First-principles data

formula & space group & system & method & result & measured \\
\hline
YAlO3 perovskite & - & - & r2SCAN meta-GGA & incompressibility 210 GPa & bulk modulus 192 GPa (isothermal equation of state from diffraction to 8.8 GPa) \\
KLiBa2Ir2O9 & P63/mmc & - & r2SCAN meta-GGA & computed Eg (direct) 0.89 eV & - \\
rhombohedral aluminum titanium nitride AlTiN2 & No. 166 & - & r2SCAN+rVV10 & heat of formation -1.64 eV/atom & - \\
Ba2CuNbO6 & Fm-3m & - & r2SCAN+U & modulus of rigidity (G) 86 GPa; Young's modulus of elasticity 217 GPa & - \\
tetragonal silver zinc aluminum selenide AgZn2AlSe4 & No. 111 & - & r2SCAN meta-GGA & computed band gap 1.22 eV & - \\
rhombohedral zirconium bromide ZrBr2 & No. 166 & - & r2SCAN+rVV10 & heat of formation -1.51 eV/atom & ZrBr2 (phase not stated): formation enthalpy -96.7 kcal/mol (298 K) \\
tetragonal LaYO2Te & No. 107 & temperature: 300 & r2SCAN meta-GGA & c-axis lattice thermal conductivity at 300 K from the Boltzmann transport equation with r2SCAN 2.32 W/m-K & - \\
rhombohedral Hf3B4N & No. 166 & - & r2SCAN meta-GGA & magnetic moment per atom 0.00 μ_B/atom & - \\